First-principles data

| crystal | symmetry | case | method | remark | highest optical phonon frequency at Γ [cm^-1] | experimental value |
|---|---|---|---|---|---|---|
| rhombohedral CdMg3SeTe3 | R3m, no. 160 | at a pressure of 2 GPa | PBEsol | without LO-TO splitting | 319 | - |
| tetragonal Tl2At3 | I4_1/amd, no. 141 | - | PBEsol | without LO-TO splitting | 106 | - |
| In2Al2AsP3 | R3m | - | r2SCAN | without LO-TO splitting | 443 | - |
| PdAuIn2 | P-3m1 | - | HSE12 | without LO-TO splitting | 195 | - |
| monoclinic Zn4SeS2Te | Cm, no. 8 | uniaxial [100] strain of +3.6%, laterally clamped | PET-OMat-S (machine-learned potential) | without LO-TO splitting | 259 | - |
| orthorhombic TiMo2 | Cmmm, no. 65 | - | PBEsol | without LO-TO splitting | 283 | - |
| orthorhombic Nb11Os | Immm, no. 71 | at a pressure of 12 GPa | GFN1-xTB (tight binding) | without LO-TO splitting | 258 | - |
| hexagonal Ni3InSi2 | P6/mmm, no. 191 | - | PBEsol | without LO-TO splitting | 393 | - |
| orthorhombic HfIrCu | Cmcm, no. 63 | (010) in-plane biaxial strain of -2.25%, no out-of-plane cell relaxation | PET-MAD-S 1.6 (machine-learned potential) | without LO-TO splitting | 266 | - |
| SrBi2O4 | R-3m | - | HSE06+D3(BJ) | without LO-TO splitting | 719 | - |
| tetragonal Ge4AsP3 | I4mm, no. 107 | at a pressure of 9 GPa | PBEsol | without LO-TO splitting | 347 | - |
| rhombohedral Rb2KAu3As2 | R-3m, no. 166 | at a pressure of 2 GPa | PBEsol | without LO-TO splitting | 234 | - |
| Sc3Sb2S | Immm | on the lattice of Sc3As2S | PBEsol | without LO-TO splitting | 375 | - |
| orthorhombic tin selenide | Pnma, no. 62 | uniaxial [100] strain of +1.6%, laterally clamped | rVV10 | without LO-TO splitting | 171 | - |
| trigonal RbCdInBr6 | P312, no. 149 | - | SevenNet-l3i5 (machine-learned potential) | without LO-TO splitting | 165 | - |
| TiTaNi2Al4 | Pmm2 | - | HSE06 | without LO-TO splitting | 371 | - |
| hexagonal Rh2B3 | P6_3/mmc, no. 194 | - | PBEsol | without LO-TO splitting | 644 | - |
| trigonal BaIrRhO6 | P312, no. 149 | -0.5% axial strain in the [0001] direction | HSE06 | without LO-TO splitting | 726 | - |
| tetragonal GaAl2BN4 | I-42m, no. 121 | - | r2SCAN | without LO-TO splitting | 808 | - |
| tetragonal Ti2Pt2Ag2InAl | P-4m2, no. 115 | - | MACE-MPA-0 (machine-learned potential) | without LO-TO splitting | 276 | - |
| rhombohedral Mg2Zn3Al | R-3m, no. 166 | (0001) in-plane biaxial strain of +1.6%, no out-of-plane cell relaxation | PET-OMAD-S (machine-learned potential) | without LO-TO splitting | 343 | - |
| hexagonal PdAg | P-6m2, no. 187 | - | optB88-vdW | without LO-TO splitting | 194 | - |
| Hf2ZrSe4Te2 | P3m1 | at 1 GPa | rVV10 | without LO-TO splitting | 237 | - |
| rhombohedral Mg3Ga2O6 | R3m, no. 160 | (0001) in-plane biaxial strain of -2.4%, no out-of-plane cell relaxation | PBEsol | without LO-TO splitting | 717 | - |
| rhombohedral K2ZnGeCl6 | R3, no. 146 | under biaxial strain of -1.5% in the (10-10) plane | PET-OMAD-S (machine-learned potential) | without LO-TO splitting | 342 | - |
| monoclinic sulfur dioxide (SO2) | P2_1, no. 4 | at a pressure of 3 GPa | vdW-DF-C09 | without LO-TO splitting | 1157 | SO2 (Aea2) at ambient pressure: highest zone-centre phonon = 1322 cm⁻¹ (infrared absorption) |
| rhombohedral BaSrPtGa | R3m, no. 160 | at a pressure of 2 GPa | r2SCAN | without LO-TO splitting | 192 | - |
| Mg2Zn2STe3 | Pmm2 | +3% uniaxial strain along [100], other dimensions held | r2SCAN | without LO-TO splitting | 329 | - |
| Na3InP2 | Ibam | -1% biaxial strain in the (001) plane | r2SCAN | without LO-TO splitting | 296 | - |
| rhombohedral ZrSHCl | R3m, no. 160 | - | rVV10 | without LO-TO splitting | 1296 | - |
| orthorhombic gallium vanadate (GaVO4) | Cmcm, no. 63 | - | HSE06 | without LO-TO splitting | 1000 | - |
| chalcopyrite ZnSiAs2 | I-42d | - | r2SCAN | without LO-TO splitting | 396 | - |